Computed values

Ir7PtBi6Sb3S7 in R3 | r2SCAN+rVV10 | mean atomic volume 19.9 Å3/atom
CrNbVO6 in P312 | r2SCANh | mean atomic volume 10.2 Å3/atom
tetragonal Hf3Ge in P4_2/n, #86 | DFT-r2SCAN | mean atomic volume 20.2 Å3/atom
rhombohedral Re4TlRb2CsTe8Se2 in R3, #146 | r2SCAN+rVV10 | mean atomic volume 34.9 Å3/atom
monoclinic TiLa2O5 in P2_1/c, #14 | DFT-PBEsol | mean atomic volume 15.3 Å3/atom; vs experiment: TiLa2O5 (Pnma): volume = 15.32 Å³/atom (diffraction)
monoclinic Th3YC2As2 in C2, #5 | DFT-r2SCAN | mean atomic volume 21.2 Å3/atom
tetragonal Ti2HfBeMg2Lu2O12 in I4_1/acd, #142 | DFT-r2SCAN | mean atomic volume 10.9 Å3/atom
La6AgIn3Te14 in P3 | DFT-r2SCAN | mean atomic volume 33.7 Å3/atom
α-nitrogen trifluoride in Pnma, #62 | r2SCAN+rVV10 | mean atomic volume 12.9 Å3/atom
tetragonal RhZr4N2 in I4/mmm, #139 | DFT-PBEsol | mean atomic volume 14.9 Å3/atom
BaAcCoNiC4 in P41 | r2SCAN+rVV10 | mean atomic volume 14.8 Å3/atom
monoclinic Sc4SbSeBr4 in P2/c, #13 | DFT-r2SCAN | mean atomic volume 26.4 Å3/atom
tetragonal LaSrC4 in I4_1/amd, #141 | DFT-r2SCAN | mean atomic volume 17.8 Å3/atom
orthorhombic SnPd | DFT-r2SCAN | mean atomic volume 19.5 Å3/atom; vs experiment: volume = 18.74 Å³/atom (diffraction)
rhombohedral Ga4CdON4 in R3m, #160 | r2SCANh | mean atomic volume 12.0 Å3/atom
trigonal Hf3Nd3PbSbO14 in P3_121, #152 | DFT-r2SCAN | mean atomic volume 13.9 Å3/atom